1. Ge [#55]: Tersoff (force field) cell volume per atom 24 Å³ per atom; vs observed: Ge (Fd-3m): volume = 22.64 Å³/atom (298 K, diffraction)
2. Ag2CaPbBr6 [R3]: DFT-r2SCAN (remark: doubtful) harmonic mean of the directional hole effective masses 1.085 m₀
3. CaGaIn₅ [#123]: DFT-r2SCAN cell volume per atom 26 Å³ per atom
4. Br₄Cs₄FrH [#87], under uniaxial strain of +3% in the [100] direction: DFT-r2SCAN cell volume per atom 48 Å³ per atom
5. BrH₂I₃Tl₂ [#42]: DFT-HSE06 calculated direct gap E_g,dir 2.910 eV
6. CsNdSe₂ [#166]: SevenNet-l3i5 (machine-learned potential) Hill-averaged shear modulus G_H 15.59 GPa, modulus of elasticity (Hill average) 39.80 GPa, elastic stiffness c11 52.91 GPa, elastic stiffness c12 16.99 GPa, elastic stiffness c13 19.73 GPa, elastic stiffness c33 48.82 GPa
7. Hf3CO2 [Immm], -2% biaxial strain in the (001) plane: DFT-r2SCAN largest O–ligand distance in the first coordination shell 2.433 Å, out-of-plane strain normal to (001) 2.107 %
8. NaBaSF [P4/nmm], +3.6% uniaxial strain along [001]: HSE06+BSE n(589 nm) with excitonic effects 2.117